DFT results

Y2Ge2O7 (C2/m); PBEsol; heat of formation -2.71 eV atom⁻¹
W4Mo (R-3m, rhombohedral), (0001) facet, 13.6 Å film; EAM (force field); surface energy γ 3.34 J m-2
Bi5SbTe9 (Cm, monoclinic); PBE+D3(BJ); volume 33.3 Å3/atom
L11 NiCu, (10-10) facet, 3.6 Å film; AM05; magnetic moment per atom 0.25 μ_B/atom
NiAs-type chromium antimonide; SevenNet-l3i5 (machine-learned potential); volume 20.5 Å3/atom; vs lab value: volume 19.88 Å³/atom (diffraction)
InGaAlAs3 (Pmm2, orthorhombic), cadmium-on-indium substitution (CdIn), 1 in 4; PBEsol (remark: doubtful); total spin magnetic moment of the cell 0.112 Bohr magnetons; largest local magnetic moment (spin contribution) 0.023 Bohr magnetons
technetium dioxide (P21/c, monoclinic), (0 1 0) facet, 7.1 Å film; PBEsol; electron work function 5.67 eV
Mg3SSeTe (Imm2, orthorhombic); PET-MAD-S 1.6 (machine-learned potential); heat of formation -1.38 eV atom⁻¹
In3Cu5O4 (P2, monoclinic); PBE; length of lattice vector a 4.530 Å; lattice parameter b 7.356 Å; c-axis length 6.311 Å; crystal density 5.798 g/cm3; average nearest-neighbor distance 1.983 Å; β (conventional cell) 98.55 degrees
α-tin monoxide (P4/nmm, tetragonal), gallium-on-tin substitution (GaSn), 1 in 16; r²SCAN+rVV10; N(E) within ~0.4 eV of EF 0.085 states/eV per atom
MgZnO2 (P3m1, trigonal), (11-20) facet, 6.5 Å film; PET-OMat-S (machine-learned potential); surface energy γ 1.12 J m-2
Y3ScO6 (R3, rhombohedral), cadmium-on-yttrium substitution (CdY) (site 3 of 3), 1 in 9; PBE; length of lattice vector a 5.692 Å; c-axis length 14.99 Å; average distance from the dopant site to its 6 nearest neighbors 2.372 Å; lattice volume change on a per-atom basis 0.204 %
Ga5As2Sb3 (R3m, rhombohedral), (11-20) facet, 6.3 Å film; PBEsol; surface energy γ 0.59 J m-2
Si2CGe (R3m), (11-20) surface, 8.4 Å film; PBE; calculated E_gap 0.00 eV
Al2CTe, (11-20)-cut slab, about 7 Å thick (on the ordered crystal's own axes), with Se for the outermost Te; PBE; average nearest-neighbor distance 2.068 Å; thickness between the outermost atoms 6.204 Å; substituent–host nearest-neighbor distance in the film 2.376 Å
tetragonal FeTe (P4/nmm); rev-vdW-DF2; N(E) within ~0.2 eV of EF 0.710 states/eV per atom; mean Fermi velocity ⟨vF⟩ 2.898 10⁵ m/s; electron spin polarization in an energy window around EF 14.41 %; largest local magnetic moment (spin contribution) 1.972 Bohr magnetons; vs lab value: ordered moment 2 μB (for Fe)
W2SSeTe2 (P3m1), As substituting for Te (site 2 of 2), 1 in 8; r²SCAN+rVV10; length of lattice vector a 3.360 Å; c-axis length 13.57 Å; average distance from the dopant site to its 3 nearest neighbors 2.548 Å; lattice volume change on a per-atom basis -1.155 %
diamond cubic Si (Fd-3m), (001) surface, 6.8 Å film, hydrogen-capped; PBEsol; nucleus-to-nucleus film thickness excluding hydrogen atoms 5.383 Å; minimum pair distance r_min (H atoms omitted) 2.341 Å
Ti3AlN4 (P3m1, trigonal), (11-20) facet, 6.4 Å film; rev-vdW-DF2 (remark: doubtful: it includes the strain energy of another functional's geometry); surface energy γ 1.84 J m-2
FeCoNi (Imm2, orthorhombic), (0 1 0) facet, 7.0 Å film; EAM (force field); surface energy γ 1.85 J m-2
CaAsP2 (C2/m, monoclinic); PBEsol; volume 20.3 Å3/atom
Mg5ZnO6 (Cmmm, orthorhombic), (0 1 0) facet, 12.7 Å film; LDA; IP 4.70 eV
Sc2CSe (R3m, rhombohedral), (11-20) facet, 5.7 Å film; PBE; surface energy γ 0.76 J m-2
bcc indium, (1 1 0) facet, 10.8 Å film; SevenNet-0 (machine-learned potential); surface energy γ 0.23 J m-2; vs lab value: In (I4/mmm): mean surface energy 0.63 J/m² (generally measured just below the melting point)